Mn2GaO4 (Cm); r2SCAN meta-GGA; net magnetization 0.0 μB/atom
HoHSe (P-6m2); r2SCAN meta-GGA (remark: 4f moments left out); net magnetization 0.0 μB/atom
Mn3PbBi2 (P63/mmc); r2SCAN meta-GGA; net magnetization 1.9 μB/atom
Fr2AgTaS4 (C2); r²SCAN+rVV10; net magnetization 0.0 μB/atom
HgCdP4N8 (C2); r2SCAN meta-GGA; net magnetization 0.0 μB/atom
BaZnGe2Se6 (P1); HSEsol; net magnetization 0.0 μB/atom
Lu2NiSb4 (P-4m2); r2SCAN meta-GGA; net magnetization 0.0 μB/atom
(C3H7N2S3)(SCN) (P1); r²SCAN+D4; net magnetization 0.0 μB/atom
NiHfS2 (P3m1); r2SCAN meta-GGA; net magnetization 0.0 μB/atom
Rb2SnBi2 (Ibam); DFT (PBE); net magnetization 0.0 μB/atom
Cu2Be (I4/mcm); r2SCAN meta-GGA; net magnetization 0.0 μB/atom
SrCrO4 (strontium chromate) (P6222); r2SCAN meta-GGA; net magnetization 0.0 μB/atom
Li3Zn2VN4 (C2); DFT (PBEsol); net magnetization 0.0 μB/atom
BaO·2H2O (P4mm); r²SCAN+rVV10; net magnetization 0.0 μB/atom
FeZrI3Cl3 (R3); r²SCAN+rVV10; net magnetization 0.0 μB/atom
LiMn2F6 (P21/c); r2SCAN meta-GGA; net magnetization 1.0 μB/atom
SrZn2P2 (P-3m1); HSEsol; net magnetization 0.0 μB/atom
Ag2FeCrO4 (P2/m); r2SCAN meta-GGA; net magnetization 0.2 μB/atom
GdTaPt6 (Fm-3m); r2SCAN meta-GGA (remark: the magnetic order is undecided); net magnetization 0.9 μB/atom
FeNi5 (R32); r2SCAN meta-GGA; net magnetization 1.1 μB/atom
Na2NiS2 (Ibam); r2SCAN meta-GGA; net magnetization 0.0 μB/atom
Rb4Au2Te (I4/mmm); r2SCAN meta-GGA; net magnetization 0.0 μB/atom
FeB (iron monoboride) (Cmcm); DFT (PBE); net magnetization 0.0 μB/atom; vs expt.: FeB (Pnma): net moment = 0.55 μB/atom (from magnetic isotherms, on a polycrystal)
Eu(OH)Cl (P63mc); r²SCAN+rVV10; net magnetization 1.8 μB/atom
KNa2BrF2 (P4/mmm); r2SCAN meta-GGA; net magnetization 0.0 μB/atom
NiAl2O4 (nickel aluminate) (R3m); r²SCAN+U; net magnetization 0.0 μB/atom
K2Fe6O9 (C2); r²SCAN+U; net magnetization 0.0 μB/atom
CaCuSi (Imm2); r2SCAN meta-GGA; net magnetization 0.0 μB/atom
LiRu2Sn (Fm-3m); r2SCAN meta-GGA; net magnetization 0.4 μB/atom
Mn2TiTcO6 (R3); r2SCAN meta-GGA; net magnetization 0.7 μB/atom
Li3Fe2O5 (C2/m); PBE+U; net magnetization 0.0 μB/atom
TlAuS2 (P3121); r²SCAN+rVV10; net magnetization 0.0 μB/atom